Simulation summary

1. Hf3Nb2Mo3N8 (Pm): DFT (r2SCAN) N(E) within ~0.4 eV of EF 0.372 states/eV per atom
2. Nb5N6 (P6_3/mcm), (0001) biaxial strain, ε = -3%: DFT (r2SCAN) volume per atom 10.6 Å3/atom [measured: unstrained Nb5N6 (P63/mcm): volume 11.02 Å³/atom (diffraction)]
3. Ca2MgWO6 (Fm-3m): DFT (r2SCAN) density 5.391 g/cm³, ⟨dNN⟩ 2.085 Å, cell length a 7.794 Å, average distance from the Ca site to its 12 nearest neighbors 2.756 Å
4. Pb2RuNbO6 (P4/mmm): MACE-MPA-0 (machine-learned potential) volume per atom 13.5 Å3/atom
5. Cs2HgO2 (I4/mmm): DFT-PBE calculated E_gap 2.09 eV
6. Li3Te4SbO12 (P1): DFT-PBE hole conductivity effective mass (directional harmonic mean) 2.230 mₑ
7. ordered NiGe0.5Si0.5 (Pmn2_1), -2% strain applied along the [100] axis: DFT-PBE volume per atom 12.9 Å3/atom
8. Pd3Ge (Pm-3m): DFT-PBE mean Fermi velocity ⟨vF⟩ 2.503 10⁵ m/s